Computed values

Formula, Space group, System, Method, Volume [Å³ per atom], measured
In₂Zr₂Sc₄ON, I4/mmm, -, DFT-LDA, 16.8, -
Ag₃O, P-31m, -, r2SCAN+SOC, 15.2, volume 15.16 Å³/atom (diffraction)
RuCuGa, P4/nmm, -, HSE06 hybrid DFT, 13.2, -
Zn₅Sc, F-43m, -, r2SCAN-L, 15.9, -
Sn₂Pb₃SeTe₄, I4mm, -, DFT (PBEsol), 31.5, -
SnGaSe₃, P-31m, (0001) plane strained biaxially by +0.75%, HSE06+D3(BJ), 24.7, -
Al₂Au₂MgSr, P-3m1, -, SevenNet-0 (machine-learned potential), 22.2, -
TlBi₂O₄F, C2/m, -, DFT-LDA, 14.2, -
In₇As₂Sb₅, R3m, -, HISS+SOC, 32.5, -
BiCo₄In₄Sb₃, P-43m, [110] axis strained uniaxially by +1%, PET-OMat-S (machine-learned potential), 20.4, -
PtSnZr₂Se₈, P3m1, (0001) plane strained biaxially by +2%, rVV10, 25.8, -
PtGe (platinum monogermanide), P3m1, -, DFT (PBEsol), 18.4, PtGe (Pnma): volume 16.08 Å³/atom (diffraction)
β-SrGeP₂O₈, -, -, DFT (PBEsol), 12.2, "SrGeP2O8 (C2/c): volume 12.17 Å³/atom (293 K, diffraction)"
ScLa₃Se₄O₄, C2, -, HSE06 hybrid DFT, 19.5, -
NiCN₂ (nickel carbodiimide), R-3m, (0001) plane strained biaxially by -1.5%, HSE06 hybrid DFT, 9.8, "unstrained NiCN2 (P63/mmc): volume 9.98 Å³/atom (293 K, diffraction)"
Pd₂Fe₃, I4/mmm, -, DFT (PBEsol), 12.8, -
tetragonal scheelite lutetium niobate, -, -, DFT (PBEsol), 11.7, -
AlGa₂N₃, P3m1, [0001] axis strained uniaxially by +2%, DFT (PBEsol), 11.2, -
YLaO₄, P1, -, AM05, 14.0, -
Cu₂LaMgP₂, P-3m1, -, DFT (PBEsol), 17.0, -
calcite-type magnesium carbonate, -, [1-100] axis strained uniaxially by -4.5%, PET-OMat-S+D3(BJ) (machine-learned potential), 9.2, unstrained MgCO3 (R-3c): volume 9.32 Å³/atom (diffraction)
Al₂Ga₂N₃P, P3m1, (0001) plane strained biaxially by +1.6%, PET-OMat-S (machine-learned potential), 13.3, -
SnCu₃, Pm-3m, -, HSE06 hybrid DFT, 14.5, "SnCu3 (Cmcm): volume 14.29 Å³/atom (293 K, diffraction)"
Sn₂GeSiO₈, C2/m, -, DFT (PBEsol), 10.3, -
Cu₂ZrGe, Fm-3m, -, DFT (PBEsol), 14.8, -
B1 cadmium(II) oxide, -, (110) plane strained biaxially by -0.75%, rev-vdW-DF2, 13.4, unstrained CdO (Fm-3m): volume 12.95 Å³/atom (diffraction)
Sr₃SeTe₂, C2/m, -, r2SCAN meta-GGA, 35.3, -
SnHgLi₂SeTe₃, Cm, [010] axis strained uniaxially by +2.4%, PET-OMat-S (machine-learned potential), 32.2, -
CuTi₃, P4/mmm, -, PET-OMAD-S (machine-learned potential), 15.2, volume 15.53 Å³/atom (diffraction)
Cd₃S₂Se, Immm, -, r2SCAN-L, 21.4, -
AlGa₃As₂Sb₂, Pmm2, (100) plane strained biaxially by +1.6%, r2SCAN meta-GGA, 26.4, -
ZrHf₂S₅Se, Cm, -, r2SCAN+D3(BJ), 23.0, -